First-principles data

Compound	Symmetry	Case	Functional	Remark	Result	measured
1T-PtS₂	P3̄m1	-	DFT (LDA)	doubtful: it relaxed to a cell whose proportions differ from the given one's by over 8%	volume per atom 16 Å³ per atom	volume = 18.26 Å³/atom (diffraction)
orthorhombic NiPS	Pca2₁	(110) slab, 7.7 Å thick	r2SCAN+rVV10	-	surface energy per unit area 1.1 J m⁻²	-
hexagonal Mg₃N₂	P6₃/mmc	(101̄0) slab, 12.0 Å thick	DFT-HSE06	-	computed VBM–CBM gap 1.3 eV	bulk Mg3N2 (Ia-3): band gap = 2.8 eV
tetragonal Hf₄P₅	I4/m	-	TPSS	-	average DOS within approximately ±0.4 eV of the Fermi level 0.286 states/eV per atom	-
tetragonal ZnMgSrGe₂	I4̄m2	(100) slab, 8.8 Å thick	DFT-HSE06	doubtful: it includes the strain energy of another functional's geometry	surface energy per unit area 0.9 J m⁻²	-
tetragonal Zn₂SnSb₂	I4cm	-	DFT-PBEsol	doubtful	average DOS within approximately ±0.2 eV of the Fermi level 0.241 states/eV per atom	-
tetragonal Al₃CuPd₂	P4/mmm	(110) slab, 8.6 Å thick	DFT-PBEsol	-	surface energy per unit area 1.3 J m⁻²	-
hexagonal Y₂CSe	P6₃/mmc	As on the C site (As_C), 1 out of 8	DFT-r2SCAN	-	a-axis lattice constant 3.810 Å; c 13.29 Å; mean distance between the dopant and its 6 nearest neighbours 2.737 Å; relative change in mean atomic volume 2.643 %	-
SrIrCuZn	R3m	neutral Cu-on-Zn antisite, 32-atom cell, from the pure elements	DFT-r2SCAN	-	defect formation energy 0.6 eV	-
AlB2-type NbB₂	P6/mmm	P on the B site (P_B), 1 out of 16	DFT-PBEsol	-	average DOS within approximately ±0.4 eV of the Fermi level 0.379 states/eV per atom	-
monoclinic In₃SbS₆	P2₁/m	-	DFT-HSE06	-	effective mass of electrons 0.44 m₀	-
Nb7B6S	P-1	close pair	DFT-PBEsol	-	average DOS within approximately ±0.4 eV of the Fermi level 0.374 states/eV per atom	-